DFT results

| Compound | Space group | Case | Method | V/N [Å^3/atom] | lab value |
|---|---|---|---|---|---|
| A15 V₃Si | - | at 8 GPa | LDA | 11.9 | V3Si (Pm-3n) at ambient pressure: volume 13.15 Å³/atom (diffraction) |
| NbMoCo | Ima2, No. 46 | - | LDA | 14.1 | - |
| Ga₂NSb | Pm, No. 6 | - | PBEsol | 18.0 | - |
| CdSiN₂ | P3m1, No. 156 | at 3 GPa | PBE+D3(BJ) | 11.9 | - |
| TiVO4 | I41md | - | PBEsol | 10.0 | - |
| ordered Sc₀.₅Al₀.₅N | R-3m, No. 166 | - | PBEsol | 9.7 | - |
| LuFeB₃P | Pbam, No. 55 | - | PBE | 10.5 | - |
| hexagonal WO₃ | P6/mmm, No. 191 | at 1.5 GPa | LDA | 14.6 | WO3 (P6/mmm) at ambient pressure: volume 14.99 Å³/atom (diffraction) |